Calculated properties

- MnF2Cl2 (P2/c), pressure: 4.5 GPa: rVV10 net magnetic moment μ 0.60 Bohr magnetons per atom
- VO2At (Cmcm): HISS net magnetic moment μ 0.14 Bohr magnetons per atom
- VSCl (C2/m): rVV10+SOC net magnetic moment μ 0.15 Bohr magnetons per atom
- Au2PtNi (P2/m): r2SCAN net magnetic moment μ 0.27 Bohr magnetons per atom
- MnCaF6 (R-3), +1.5% biaxial strain in (0001), no Poisson relaxation: HISS net magnetic moment μ 0.38 Bohr magnetons per atom
- CoMoNb2 (P4/mmm), uniaxially strained by +3.6% along [001]: PBEsol net magnetic moment μ 0.25 Bohr magnetons per atom
- GaCoMn2 (F-43m), (111) in-plane biaxial strain of +2.4%: r2SCAN net magnetic moment μ 2.00 Bohr magnetons per atom [experiment: unstrained GaCoMn2 (F-43m): saturation moment per atom = 0.5125 μB (polycrystal, 5 K, SQUID VSM magnetisation)]
- In2Mn3VC2 (P3m1): PBEsol net magnetic moment μ 0.67 Bohr magnetons per atom
- Ga3Ni3Ru2FeMn3 (Imm2): HSE06 net magnetic moment μ 1.29 Bohr magnetons per atom
- GaMnP2O8 (C2), constrained to the AlGaP2O8 lattice: PBEsol net magnetic moment μ 0.33 Bohr magnetons per atom
- Cu2Ni3Co (P3m1): TASK net magnetic moment μ 0.63 Bohr magnetons per atom
- NbCo5 (F-43m), at 6 GPa: PBEsol net magnetic moment μ 0.84 Bohr magnetons per atom